With PBEsol, we obtain for orthorhombic TiVMo [#74] a density ρ of 6.963 g/cm3, a mean nearest-neighbour distance of 2.660 angstrom, a cell length a of 4.981 angstrom, a lattice parameter b of 5.224 angstrom, a cell parameter along the c axis of 7.139 angstrom and an average distance between V and its 16 nearest neighbours of 3.015 angstrom.

Calculations on orthorhombic AlInGa₂Sb₄ [#16] ((1,1) superlattice) with r2SCAN yield a density ρ of 6.486 g/cm3, a mean nearest-neighbour distance of 2.859 angstrom, a cell length a of 3.157 angstrom, a lattice parameter b of 7.866 angstrom, a cell parameter along the c axis of 7.921 angstrom and an average distance between In and its 6 nearest neighbours of 3.057 angstrom.

Calculations on tetragonal NbAs [#109] with PBEsol yield a density ρ of 8.133 g/cm3, a mean nearest-neighbour distance of 2.602 angstrom, a cell length a of 3.438 angstrom, a cell parameter along the c axis of 11.59 angstrom and an average distance between As and its 6 nearest neighbours of 2.606 angstrom. Experiment gives it a density of 7.93 g/cm³ (tetragonal) and a = 3.449, c = 11.665 Å.

Calculations on hexagonal ZrWN₂ [#187] ((2,2) superlattice) with PBEsol yield a density ρ of 11.50 g/cm3, a mean nearest-neighbour distance of 2.207 angstrom, a cell length a of 2.943 angstrom, a cell parameter along the c axis of 11.66 angstrom, an average distance between W and its 6 nearest neighbours of 2.189 angstrom and an average distance between Zr and its 6 nearest neighbours of 2.291 angstrom.